Calculated properties

According to GGA-PBEsol, a (111) slab of face-centered cubic barium (d_slab = 14.3 Å) has a WF of 2.4 eV. Experimentally, Ba (Im-3m) has a work function of 2.51 eV (average value).
According to GGA-PBE, a (11-20) slab of CrMo3C2N2 (P-6m2) (d_slab = 7.1 Å) (remark: doubtful) has a WF of 4.0 eV.
At the GGA-PBEsol level, a (10-10) slab of ordered Li3Sb0.5As0.5 (R-3m) (d_slab = 3.9 Å) shows an average nearest-neighbor distance of 2.494 Å, an extent of the slab's atomic coordinates along the surface normal of 5.830 Å and a shortest interatomic distance d_min of 2.400 Å.
According to GGA-PBEsol, a (010) slab of TaVNbWO8 (Imm2) (d_slab = 10.2 Å) has an E_surf of 1.1 J/m2.
According to r2SCAN+D4, a neutral Ag vacancy in LaAgO2 (P6_3/mmc) (periodic cell with 32 atoms) (remark: doubtful: the moment doesn't fit the electron count, so bands are partly filled on this k-mesh) has a total magnetic moment per cell of 0.849 Bohr magnetons and a maximum spin magnetic moment on a single atom of 0.111 Bohr magnetons.
At the GGA-PBE level, a (110) slab of MoReS2Te2 (Imm2) (d_slab = 15.3 Å) shows a WF of 4.6 eV.
At the GGA-PBEsol level, a neutral Mg vacancy in magnesium silicon nitride (P3m1) (periodic cell with 36 atoms) shows an average displacement of first-nearest-neighbor atoms away from the defect site of -0.048 Å and a greatest distance moved by any host atom of 0.144 Å.
According to GGA-PBE, a neutral O self-interstitial in BaSrHf2O6 (Cmmm) (30-site supercell, all Δμ = 0 relative to the elemental phases) has a formation energy of 2.8 eV.
According to LDA, a (11-20) slab of indium bismuthide (P6_3/mmc) (d_slab = 6.5 Å) has an average DOS within approximately ±0.4 eV of the Fermi level of 0.612 states/eV per atom.
At the SevenNet-l3i5 (machine-learned potential) level, a Br atom occupying a S lattice site (3-fold site) in PbZnS2 (R3m) (1 in every 14 substituted) (remark: doubtful: it includes the strain energy of another functional's geometry) shows a substitution energy of -0.3 eV.
According to PET-MAD-S 1.6 (machine-learned potential), a neutral Au vacancy in BaAu2 (P6/mmm) (supercell of 36 atoms, under barium-rich conditions) has a formation energy of -0.3 eV.
According to r²SCAN, silicon carbide (C2/m) has a theoretical energy band gap of 0.6 eV. When SiC (4H polytype, P63mc) is measured, the band gap is 3.26 eV.